{"compound": "orthorhombic Bi2Ca (001) surface", "space_group": "Cmcm, no. 63", "system": "9.1 Å thick film", "method": "revPBE+D3(BJ)", "remark": "doubtful", "density of states within about 0.2 eV of the Fermi level [states/eV per atom]": 0.450}
{"compound": "tetragonal lanthanum oxychloride (100) surface", "space_group": "P4/nmm, no. 129", "system": "4.1 Å thick film", "method": "DFT (PBEsol)", "mean distance to the nearest neighbour [Å]": 2.488, "distance between the film's outermost nuclei [Å]": 3.180, "shortest distance between two atoms [Å]": 2.264}
{"compound": "beta-tin silicon (001) surface", "space_group": "I41/amd, no. 141", "system": "9.8 Å thick film", "method": "RPBE", "work function [eV]": 4.4, "measured": "Si (Fd-3m): work function 4.85 eV (single crystal, (001) face, 2x1 reconstructed clean surface)"}
{"compound": "hexagonal LiCNS", "space_group": "P63mc, no. 186", "system": "O atom occupying a N lattice site, with 25% oxygen", "method": "rSCAN", "remark": "doubtful", "calculated widest gap near the Fermi level [eV]": 1.350}
{"compound": "β-lead fluoride (111) surface", "system": "6.8 Å thick film", "method": "MACE-MPA-0 (machine-learned potential)", "surface energy [J/m²]": 0.2}
{"compound": "monoclinic TiHf (010) surface", "space_group": "Cm, no. 8", "system": "7.6 Å thick film", "method": "DFT (PBEsol)", "mean distance to the nearest neighbour [Å]": 2.823, "distance between the film's outermost nuclei [Å]": 6.004, "shortest distance between two atoms [Å]": 2.752}
{"compound": "gallium phosphide (110) surface", "system": "5.8 Å thick film", "method": "DFT (r2SCAN)", "ionization potential [eV]": 5.7, "measured": "ionisation energy 6.01 eV ((110) face)"}
{"compound": "monoclinic SnSiS2Se2", "space_group": "C2, no. 5", "method": "DFT (PBEsol)", "calculated band gap [eV]": 1.6}
{"compound": "cubic SrBa3F8", "space_group": "Pm-3m, no. 221", "method": "DFT-LDA", "transverse speed of sound in a polycrystal [km/s]": 2.445, "elastic Debye temperature [K]": 313.4}
{"compound": "hexagonal K3B2Ta3O12", "space_group": "P-62m, no. 189", "method": "DFT (r2SCAN)", "formation energy [eV per atom]": -2.9}
{"compound": "orthorhombic TaAsO5", "space_group": "Pnma, no. 62", "system": "neutral O vacancy defect (site 4 of 4), vs. pure elements, 28 atoms/cell", "method": "revTPSS", "remark": "doubtful: it includes the strain energy of another functional's geometry", "formation energy [eV]": 2.1}
{"compound": "tetragonal diindium pentatelluride", "space_group": "I4/m, no. 87", "method": "vdW-DF-C09", "calculated band gap [eV]": 0.7}
{"compound": "B1 aluminum nitride (110) surface", "system": "4.3 Å thick film", "method": "LAK", "electron affinity [eV]": 4.4, "measured": "AlN (P63mc): electron affinity 1.9 eV"}
{"compound": "zinc blende mercury selenide (110) surface", "system": "19.9 Å thick film", "method": "DFT (PBE)", "ionization potential [eV]": 5.3, "measured": "HgSe (F-43m): ionisation energy 5.8 eV (photoelectric threshold)"}
{"compound": "defect chalcopyrite mercury gallium selenide", "system": "neutral Se antisite on the Ga site (site 2 of 2), vs. pure elements, 35 atoms/cell", "method": "DFT (PBEsol)", "formation energy [eV]": 3.1}
{"compound": "platinum(II) sulfide", "system": "(101)-cut slab, thickness ≈ 9 Å, Se substituted for the outermost S", "method": "DFT (PBEsol)", "calculated band gap [eV]": 0.2}
{"compound": "rhombohedral TiWC2", "space_group": "R-3m, no. 166", "method": "DFT (PBE)", "density of states within about 0.4 eV of the Fermi level [states/eV per atom]": 0.346}
{"compound": "trigonal ZrSiC2 (11-20) surface", "space_group": "P3m1, no. 156", "system": "8.2 Å thick film", "method": "DFT (PBEsol)", "remark": "doubtful: the cells may differ in a second way, such as a distortion that only some of them made, so their differences needn't come from the stated change", "ionization potential [eV]": 3.6}
{"compound": "CuPt-ordered GaAlAs2", "space_group": "R3m", "method": "HSE06@PBE", "calculated band gap [eV]": 1.6}
{"compound": "orthorhombic TaHf3Si8", "space_group": "C222, no. 21", "system": "neutral Hf vacancy defect (next to 2 Hf, 10 Si and 2 Ta), calculated in a cell of 24 atoms", "method": "LAK", "density of states within about 0.4 eV of the Fermi level [states/eV per atom]": 0.306}
{"compound": "rhombohedral Bi2SnZn (11-20) surface", "space_group": "R3m, no. 160", "system": "9.2 Å thick film", "method": "DFT (r2SCAN)", "remark": "doubtful: it includes the strain energy of another functional's geometry", "surface energy [J/m²]": 0.4}
{"compound": "orthorhombic NiCoFe2 (110) surface", "space_group": "Pmmm, no. 47", "system": "6.1 Å thick film", "method": "MACE-MPA-0 (machine-learned potential)", "surface energy [J/m²]": 2.0}
{"compound": "Hf3Zr2N5", "space_group": "C2/m", "method": "DFT-LDA", "remark": "doubtful: it includes the strain energy of another functional's geometry", "formation energy [eV per atom]": -2.2}
{"compound": "monoclinic Ga4InP5 (010) surface", "space_group": "Cm, no. 8", "system": "5.8 Å thick film", "method": "HSE06@PBE", "calculated smallest direct gap [eV]": 1.555}